{"compound": "W2CoPt2Si4", "space_group": "P3m1", "system": "on the lattice of W2CoNi2Si4", "method": "HSE06", "calculated energy band gap [eV]": 0.0}
{"compound": "Co3Pd2Ni3", "space_group": "P3m1", "method": "AM05", "calculated energy band gap [eV]": 0.0}
{"compound": "rock-salt TaC", "system": "+1.6% (001) biaxial strain", "method": "WC", "calculated energy band gap [eV]": 0.0}
{"compound": "CdSnO3", "space_group": "R32", "system": "R3 chemical order, 75% hetero-pairs", "experiment": "CdSnO3 (Pnma): optical gap 3.0 eV (at an unstated temperature)", "method": "PBEsol", "calculated energy band gap [eV]": 0.5}
{"compound": "chalcopyrite CuAlSe2", "space_group": "I-42d", "system": "+3% biaxial strain in the (100) plane, other dimensions held", "experiment": "unstrained CuAlSe2 (I-42d): band gap 2.67 eV (295 K)", "method": "DD-r2SCANH", "calculated energy band gap [eV]": 2.0}
{"compound": "C8H26Al2N4", "space_group": "P-1", "method": "GW (G0W0 from r2SCAN)", "calculated energy band gap [eV]": 6.2}
{"compound": "stannite Cu2CdSnTe4", "system": "ε_biax = +2.4% in the (110) plane, all other strains zero", "method": "BEEF-vdW", "calculated energy band gap [eV]": 0.0}
{"compound": "Ag4Sn", "space_group": "C2/m", "method": "MS-PBEl", "calculated energy band gap [eV]": 0.0}
{"compound": "Pb4Fe3O8F", "space_group": "P4/mmm", "system": "at 3 GPa", "method": "PBEsol", "calculated energy band gap [eV]": 0.0}
{"compound": "TaPt2Al2Ge", "space_group": "I4/mmm", "method": "MS0", "calculated energy band gap [eV]": 0.0}
{"compound": "Ag3TaS3Te", "space_group": "R3m", "method": "HSE06", "calculated energy band gap [eV]": 2.6}
{"compound": "Fe2PdAl2B2", "space_group": "Cmmm", "system": "-2.4% (001) biaxial strain", "method": "HISS", "calculated energy band gap [eV]": 0.0}